Computed values

Task: estimate the SCAN result for Si5C3Ge2 (space group Imm2) (+1% biaxial strain in the (001) plane).
Answer: density of states within about 0.2 eV of the Fermi level 0.101 states/eV per atom

Q: What does rev-vdW-DF2 give for hexagonal ScBN₂ (space group P-6m2)?
A: The density of states within about 0.2 eV of the Fermi level is 0.457 states/eV per atom and the mean Fermi velocity is 1.773 10⁵ m/s.

Task: estimate the vdW-DF-cx result for tetragonal Ag₂Cd (space group I4/mmm) (biaxially strained by +0.75% in the (001) plane).
Answer: density of states within about 0.2 eV of the Fermi level 0.283 states/eV per atom, energy relative to the unstrained cell 0.539 meV/atom and mean in-plane stress, positive in tension 0.658 GPa

Task: estimate the GGA-PBE result for AgCd2AlO4 (space group P2/m) (on the lattice of AgCd2FeO4) (remark: doubtful).
Answer: density of states within about 0.2 eV of the Fermi level 0.051 states/eV per atom

Q: What does GGA-PBE give for a sheet of SnCuO2 (remark: doubtful)?
A: The density of states within about 0.2 eV of the Fermi level is 0.255 states/eV per atom.

Task: estimate the LDA (VWN) result for tetragonal MnFePt₂ (space group I-4m2) (-1.5% axial strain along [001] at fixed cross-section).
Answer: density of states within about 0.2 eV of the Fermi level 0.828 states/eV per atom, mean Fermi velocity 2.827 10⁵ m/s, spin polarisation near the Fermi level 56.45 % and largest spin moment on one atom 3.313 μB

Task: estimate the PW91 result for monoclinic FeCo₂ (space group C2/m) (biaxially strained by +1.5% in the (001) plane).
Answer: density of states within about 0.2 eV of the Fermi level 0.945 states/eV per atom, spin polarisation near the Fermi level -67.84 % and largest spin moment on one atom 2.560 μB

Q: What does LAK give for W2CoAl5 (space group P4/mmm) (+1.5% uniaxial strain along [100], other dimensions held)?
A: The density of states within about 0.2 eV of the Fermi level is 0.259 states/eV per atom, the spin polarisation near the Fermi level is -62.11 % and the largest spin moment on one atom is 1.860 μB.

Task: estimate the GGA-PBE result for tetragonal CaOsO₂Se (space group P4/mmm).
Answer: density of states within about 0.2 eV of the Fermi level 0.434 states/eV per atom

Q: What does rSCAN give for rhombohedral SrCu₂Ga (space group R-3m)?
A: The density of states within about 0.2 eV of the Fermi level is 0.443 states/eV per atom and the mean Fermi velocity is 6.650 10⁵ m/s.

Task: estimate the r2SCAN+D3(BJ) result for 1T-TiSe₂.
Answer: density of states within about 0.2 eV of the Fermi level 0.229 states/eV per atom and mean Fermi velocity 3.236 10⁵ m/s

Q: What does GGA-PBE give for L11 PtCu (space group R-3m) (+1% biaxial strain in the (0001) plane)?
A: The density of states within about 0.2 eV of the Fermi level is 0.458 states/eV per atom, the mean Fermi velocity is 6.918 10⁵ m/s and the mean in-plane stress, positive in tension is 3.317 GPa.

Task: estimate the r²SCAN result for hexagonal WP (space group P-6m2) (under uniaxial strain of +2% in the [11-20] direction).
Answer: density of states within about 0.2 eV of the Fermi level 0.390 states/eV per atom and mean Fermi velocity 6.648 10⁵ m/s

Q: What does rev-vdW-DF2 give for rhombohedral ordered Hf₀.₆Ti₀.₄N (space group R-3m) (under uniaxial strain of +1% in the [0001] direction)?
A: The density of states within about 0.2 eV of the Fermi level is 0.360 states/eV per atom.

Q: What does GGA-PBE give for cubic Zr₃Sn (space group Fm-3m)?
A: The density of states within about 0.2 eV of the Fermi level is 1.455 states/eV per atom and the mean Fermi velocity is 2.306 10⁵ m/s.

Task: estimate the rev-vdW-DF2 result for orthorhombic TaW (space group Cmmm) (biaxially strained by +2.4% in the (001) plane).
Answer: density of states within about 0.2 eV of the Fermi level 0.723 states/eV per atom, mean Fermi velocity 6.589 10⁵ m/s, energy relative to the unstrained cell 18.84 meV/atom and mean in-plane stress, positive in tension 7.534 GPa

Task: estimate the r²SCAN result for orthorhombic Ag₃Cu₃Sn₂ (space group Pmm2) (+2% biaxial strain parallel to (001), zero out-of-plane strain).
Answer: density of states within about 0.2 eV of the Fermi level 0.262 states/eV per atom and mean in-plane stress, positive in tension 3.684 GPa

Task: estimate the DFT-LDA result for tetragonal NbRuCoAl (space group P4mm) (biaxially strained by -1.6% in the (001) plane).
Answer: density of states within about 0.2 eV of the Fermi level 0.806 states/eV per atom and mean Fermi velocity 2.748 10⁵ m/s

Q: What does PBEsol+SOC give for hcp Au (space group P63/mmc) (-1.6% biaxial strain in the (11-20) plane)?
A: The density of states within about 0.2 eV of the Fermi level is 0.340 states/eV per atom and the mean Fermi velocity is 11.04 10⁵ m/s.

Q: What does GGA-PBE give for delta-VN?
A: The density of states within about 0.2 eV of the Fermi level is 0.868 states/eV per atom, the mean Fermi velocity is 4.288 10⁵ m/s, the shear modulus (Hill average) is 159.8 GPa, the Young's modulus (Hill average) is 410.0 GPa, the elastic constant C11 is 618.8 GPa and the elastic constant C12 is 162.8 GPa.
Experiment gives it a shear modulus of 159 GPa (isotropic average) and a Young's modulus of 380 GPa (cubic, 298 K). Experiment gives VN (Fm-3m) a C12 of 135 GPa (film, line-focus acoustic microscopy). Experiment gives VN (cubic, Fm-3m) a C11 of 530 GPa (epitaxial single-crystal film on MgO(001), 1.2 um thick, SAW velocity directional variation).

Task: estimate the GGA-PBEsol result for monoclinic TiNb₅ (space group P2/m) (at the lattice parameters of ZrNb₅).
Answer: density of states within about 0.2 eV of the Fermi level 1.624 states/eV per atom

Task: estimate the r²SCAN result for tetragonal Fe₄CoPd₅ (space group P4/mmm).
Answer: density of states within about 0.2 eV of the Fermi level 0.635 states/eV per atom, spin polarisation near the Fermi level -59.58 % and largest spin moment on one atom 3.210 μB

Task: estimate the GGA-PBEsol result for W4BS (space group I-4m2).
Answer: density of states within about 0.2 eV of the Fermi level 0.633 states/eV per atom

Q: What does GGA-PBE give for monoclinic PtCuAl₂ (space group P2₁) (+3.6% shear deformation between [100] and [010])?
A: The density of states within about 0.2 eV of the Fermi level is 0.254 states/eV per atom.